Computed values

* InSc2N3 (P3m1): hybrid DFT (HSE06) theoretical E_g (direct) 2.740 eV
* ScInN2 (P4/mmm): DFT (LDA) theoretical E_g (direct) 1.012 eV
* AlBAs2 (P-4m2), -0.5% uniaxial strain along [100]: HSE06@PBE theoretical E_g (direct) 1.335 eV
* tetragonal rutile stannic oxide, +4.5% biaxial strain in the (001) plane, other dimensions held: GW (G0W0@PBE) theoretical E_g (direct) 1.248 eV [experiment: SnO2 (P42/mnm): band gap = 3.5 eV (n-type electrode)]
* ruthenium diselenide (Pa-3), at 3 GPa: HSE06@PBE theoretical E_g (direct) 1.107 eV
* VFeSb (F-43m), at 4 GPa: hybrid DFT (HSE06) theoretical E_g (direct) 2.155 eV
* cubic boron arsenide (F-43m), at 4 GPa: GFN1-xTB (tight binding) theoretical E_g (direct) 3.572 eV [experiment: BAs (F-43m) at ambient pressure: smallest direct gap = 4.12 eV (298 K, ellipsometry)]
* YScInN3 (I4mm): HSEsol theoretical E_g (direct) 1.650 eV
* magnesium germanium phosphide (I-42d): HSE06@PBE theoretical E_g (direct) 2.048 eV [experiment: MgGeP2 (sphalerite, F-43m): band gap = 2.0 eV]
* CaAl2Si2-type BaMg2As2: PBE0@PBE theoretical E_g (direct) 2.896 eV
* NaSbN2 (R-3m): PW91+SOC theoretical E_g (direct) 2.079 eV
* Ga2AlN3 (I-4m2): HSE06@PBE theoretical E_g (direct) 3.774 eV [experiment: Ga2AlN3 (alloy, P63mc): band gap = 4.09 eV (film, photoluminescence peak)]